MACE-MPA-0 (machine-learned potential) gives H6K2NiPd [P-3m1] a mean atomic volume of 13.5 Å3/atom.
In experiments on unstrained TaSe2 (P63/mmc), the volume is 21.67 Å³/atom (diffraction). rev-vdW-DF2 gives TaSe2 [R-3m] (-1.6% biaxial strain in the (0001) plane) a mean atomic volume of 21.8 Å3/atom.
optB88-vdW predicts that Cu6O8Si [Fm-3m] (at 6 gigapascals) has a mean atomic volume of 11.9 Å3/atom.
r²SCAN gives FeGe2SeTe2 [Immm] (remark: not the ground state) a mean atomic volume of 23.6 Å3/atom.
GGA-PBEsol predicts that Ba2O5Y2 [P21/c] (remark: doubtful: the cell's symmetry or starting geometry may have kept it from a lower structure) has a mean atomic volume of 24.2 Å3/atom.
rev-vdW-DF2 predicts that P5Sb [Cm] has a mean atomic volume of 20.1 Å3/atom.
MS-B86bl predicts that Al2B3In3P8 [P222] has a mean atomic volume of 18.7 Å3/atom.
MACE-MPA-0 (machine-learned potential) gives AgIn3Sb2Se2 [P-4m2] a mean atomic volume of 32.6 Å3/atom.
In the lab, unstrained Y2O3 (Ia-3) shows a volume of 14.91 Å³/atom (diffraction). GGA-PBEsol predicts that B-type yttrium oxide ((010) in-plane biaxial strain of +1.5%) has a mean atomic volume of 13.7 Å3/atom.
revTPSS gives AsGaP2Sb2 [I4mm] a mean atomic volume of 21.6 Å3/atom.
r²SCAN gives BaFeCoP2 [C2] a mean atomic volume of 17.6 Å3/atom.
r²SCAN gives BiTiF6 [R-3] a mean atomic volume of 15.5 Å3/atom.
In experiments on unstrained CuGaS2 (I-42d), the volume is 18.72 Å³/atom (diffraction). PET-OMAD-S (machine-learned potential) gives chalcopyrite copper gallium sulfide ((110) in-plane biaxial strain of -2.4%) a mean atomic volume of 17.7 Å3/atom.
MACE-MPA-0 (machine-learned potential) gives Ag3Cu4Pt [Pmm2] a mean atomic volume of 14.8 Å3/atom.
GGA-PBEsol gives Ta7Pd6 [R-3m] a mean atomic volume of 16.2 Å3/atom.
r²SCAN gives Al3Cu4Ni2Pt [P3m1] (at 8 gigapascals) a mean atomic volume of 13.1 Å3/atom.
Stillinger-Weber (force field) predicts that ordered Cd0.25Zn0.75Se [P-4m2] has a mean atomic volume of 23.9 Å3/atom.
MACE-MPA-0 (machine-learned potential) predicts that BaCdGa2Pt [I-4m2] has a mean atomic volume of 23.4 Å3/atom.
HSE predicts that MgRu4Ti3 [R-3m] has a mean atomic volume of 14.2 Å3/atom.
PET-MAD-S 1.6 (machine-learned potential) gives C4Ta3V [Pm-3m] a mean atomic volume of 10.7 Å3/atom.
SevenNet-l3i5+D3(BJ) (machine-learned potential) gives Ca3GeO5 [P-43m] a mean atomic volume of 14.4 Å3/atom.
Measurements on C2H3N (Cmc21) find a volume of 10.74 Å³/atom (206 K, diffraction). vdW-DF3-opt1 gives beta-acetonitrile (C2H3N) [Cmc21] a mean atomic volume of 9.1 Å3/atom.
r²SCAN gives Hg5Mg2S5Se2 [Cm] a mean atomic volume of 26.0 Å3/atom.
HSE06+D3 gives Ga3SSe2 [P3m1] (at 2 gigapascals) a mean atomic volume of 22.4 Å3/atom.